Simulation summary

## orthorhombic CsSnI₂Cl (Pmc2₁)
DD-r2SCANH with spin-orbit coupling results
offset of the lowest direct gap above the band gap computed with DD-r²SCANH: 0.00 eV

## Cs2NiO2 (I4/mmm)
r2SCAN+rVV10 results
largest atom-resolved magnetic moment: 1.26 Bohr magnetons
magnetization: 0.00 T
energy by which FM order is favored over the best competing order: -5 meV per magnetic atom

## KSrCu2P2 (P-3m1)
DFT (PBEsol) results
smallest principal value of the phonon-limited resistivity tensor at 300 K: 10.01 uOhm cm
ratio of the resistivity along the least conductive direction to that along the most conductive: 2033.77
Ziman resistivity ρe-ph at T = 77 K: 1.78 uOhm cm
temperature coefficient of resistivity (TCR) due to electron-phonon scattering at 300 K: 0.39 % per K
Drude relaxation time at 300 K: 24.2 fs
DFT-PBEsol intraband plasma frequency: 3.67 eV

## monoclinic Pb₂(BO₃)F (Cm)
HSE06 hybrid DFT results
static εr: 20

## pyrite-type CuS₂
r2SCAN meta-GGA results
density ρ: 4.38 g/cm3
decomposition energy (negative if stable): 10 meV per atom
cohesive energy Ec: 3.45 eV atom⁻¹
Fermi-level density of states: 0.48 per eV per atom
measured: density 4.24 g/cm³ (pyrite type)

## orthorhombic Cs₃H(SH)₂ (Amm2)
r2SCAN meta-GGA results
volume per atom: 28 Å³ per atom

## PtO (P42/mmc)
r2SCAN meta-GGA results
density ρ: 13.61 g/cm3
cohesive energy Ec: 4.66 eV atom⁻¹
Fermi-level density of states: 0.123 per eV per atom
measured: density 14.1 g/cm³

## rock-salt ThC (Fm-3m), (100) surface
r2SCAN+rVV10 results
surface formation energy: 1.1 J m⁻²

## hexagonal MgSe (P6₃/mmc)
DD-RSH-CAM with spin-orbit coupling results
calculated DD-RSH-CAM Eg(min. direct) − Eg(fundamental): 0.00 eV

## monoclinic LiGaH₄ (P2/c)
HSE06 hybrid DFT results
calculated minimum vertical gap between the valence and conduction bands: 5.37 eV

## rhombohedral Sr₂RuIr₃ (R-3m)
r2SCAN meta-GGA results
magnetization M: 0.3 μB per atom

## rhombohedral Li₂InGa₂ (R-3m)
DFT (PBE) results
volume per atom: 19 Å³ per atom

## trigonal Y₃Pd₂Pt₄In₃ (P-3m1)
r2SCAN meta-GGA results
volume per atom: 19 Å³ per atom

## rhombohedral CaB₂H₆ (R-3)
r2SCAN meta-GGA results
density ρ: 1.52 g/cm3
cohesive energy Ec: 3.54 eV atom⁻¹

## AlB2-type CaGa2 (P6/mmm)
r2SCAN meta-GGA results
total solar absorptance of a smooth, flat surface: 50 %
quasi-static Q_LSPR (−ε1/ε2) at 633 nm: 0.00
reflectance at 633 nm: 55 %
visible light transmittance of a film 10 nm thick: 29 %

## tetragonal Mg₈Mo₅Pd₇ (P4/mmm)
DFT (PBEsol) results
magnetization M: 0.0 μB per atom

## tetragonal HfNbCN (P4/mmm)
r2SCAN meta-GGA results
density ρ: 10.77 g/cm3
decomposition energy (negative if stable): 45 meV per atom
cohesive energy Ec: 7.54 eV atom⁻¹
Fermi-level density of states: 0.35 per eV per atom

## orthorhombic YZr₂ (Cmcm)
a learned potential, which relaxed it where DFT didn't results
MLIP-optimized volume: 25.54 Å³ per atom
ML-potential formation energy at its own relaxed geometry: 0.073 eV atom⁻¹
MLIP hull distance at the MLIP-optimized geometry: 73 meV per atom

## tetragonal Sr₂YbTl₂H₂ (I4/mmm)
r2SCAN meta-GGA results
formation energy from the elements: -0.6 eV atom⁻¹

## orthorhombic Cs₂NaGaP₂ (Ibam)
HSE06 hybrid DFT results
calculated minimum vertical gap between the valence and conduction bands: 2.20 eV

## tetragonal NaMnBi (P4/nmm)
r2SCAN meta-GGA results
largest atom-resolved magnetic moment: 4.27 Bohr magnetons
magnetization: 0.00 T
energy by which FM order is favored over the best competing order: -282 meV per magnetic atom
measured: ordered moment 4.5 μB (powder, for Mn, 16 K, neutron diffraction)

## monoclinic CsPbBiS₃ (P2₁/m)
r2SCAN+rVV10 results
static εr: 52

## orthorhombic ZrIrPt (Pnma), wavelength: 450, thickness: 10
DFT (PBEsol) results
plasma energy (minimum over polarisation directions): 2.75 eV
reflectance at 450 nm: 54 %
quasi-static Q_LSPR (−ε1/ε2) at 450 nm: 0.00
CIELAB L*: 80
a* (redness/greenness): 0.00
CIE 1976 colour parameter b*: 2

## LiCuO (Cmme)
HSE06 hybrid DFT results
formation energy from the elements: -1.2 eV atom⁻¹
measured: LiCuO (I4/mmm): formation enthalpy -391.9 kJ/mol (powder, 298 K, oxide melt drop solution calorimetry)